First-principles data

Formula; Space group; System; Functional; Remark; Volume [Å³/atom]; expt.
rhombohedral TaNiSi₄; R3̄m, No. 166; -; SCAN+rVV10; -; 14.5; -
hexagonal Mo₃AsP₂; P6̄m2, No. 187; -; HSE06; -; 14.6; -
tetragonal SrScPd₂Al; I4̄m2, No. 119; -; LDA; -; 20.5; -
rhombohedral Ba₂LaRuO₆; R3̄, No. 148; -2% uniaxial deformation along [112̄0]; PET-OMat-S (machine-learned potential); not the ground state; 16.0; unstrained Ba2LaRuO6 (P-1): volume = 15.59 Å³/atom (diffraction)
ZrS3; P21/m; +0.75% uniaxial strain along [100]; HSE06+D3(BJ); -; 19.8; -
LaIr2B2C; I4/mmm; -; MS-PBEl; -; 13.0; -
tetragonal WPtCu; P4/nmm, No. 129; under biaxial strain of -2% in the (110) plane; PBEsol; -; 13.8; -
cubic Mg₂HgPb; Fm3̄m, No. 225; -; PET-MAD-S 1.6 (machine-learned potential); -; 22.9; -
orthorhombic TaW₂Mo; Immm, No. 71; pressurized to 4 GPa; TM; -; 16.0; -
cubic TiPdZnIn; F4̄3m, No. 216; -; PBEsol; -; 16.1; -
tetragonal TaRhCoZn; I4̄m2, No. 119; pressurized to 5 GPa; optB86b-vdW; -; 13.4; -
Y2Mn2FeCoGe4; C222; -; PBEsol; -; 15.8; -
orthorhombic BaZn₂Bi₂; Fmmm, No. 69; -; r2SCAN; -; 28.3; -
PbB2GeO6; R-3; -; PBEsol; -; 11.0; -
tetragonal MgZrAg; P4/nmm, No. 129; -; AM05; -; 19.8; -
monoclinic Y₂Se₃; C2/m, No. 12; -; PBEsol; -; 27.7; -
tetragonal Ir₃Co₂; I4/mmm, No. 139; -; PET-OMat-S (machine-learned potential); -; 13.1; -
GeBiSe3; R-3; -; optPBE-vdW; -; 29.4; -
monoclinic MgMoS₄; P2/c, No. 13; -; PET-OMAD-S (machine-learned potential); -; 19.8; -
rhombohedral Sb₃AlPAs₃; R3m, No. 160; -; PET-OMAD-S (machine-learned potential); doubtful: it relaxed to a cell whose proportions differ from the given one's by over 8%; 30.7; -
monoclinic Sn₅Si₇; Cm, No. 8; pressurized to 3 GPa; PBEsol; -; 25.8; -
tetragonal Al₄AsSb₃; P4̄m2, No. 115; -; r2SCAN; -; 27.8; -
Nb3Sb; Pm-3n; at 8 GPa; PET-OMAD-S (machine-learned potential); -; 17.2; Nb3Sb (Pm-3n) at ambient pressure: volume = 18.24 Å³/atom (diffraction)
rhombohedral In₃B₂NAs₄; R3m, No. 160; -; SOGGA; -; 19.0; -
monoclinic BeMn₃S₄; Cm, No. 8; -; HSEsol; -; 19.5; -
Zr2SSe2Te; Cm; -1.5% uniaxial strain along [010]; rVV10; -; 26.9; -
monoclinic Zn₂Si₂P₃Sb; C2, No. 5; -; r2SCAN; -; 20.8; -
NaGaGeBrCl5; P1; -; LDA; -; 23.4; -
stannite Cu₂ZnGeS₄; -; -; HSE06; -; 18.9; -
trigonal W₃MoS₄Te₄; P3m1, No. 156; under biaxial strain of -1% in the (0001) plane; PET-OMAD-S+D3(BJ) (machine-learned potential); -; 19.2; -
orthorhombic V₂Cr₂Mo; Amm2, No. 38; -; PBEsol; -; 12.6; -
tetragonal Sc₂TiGaC; P4/mmm, No. 123; -; HSE06; -; 16.4; -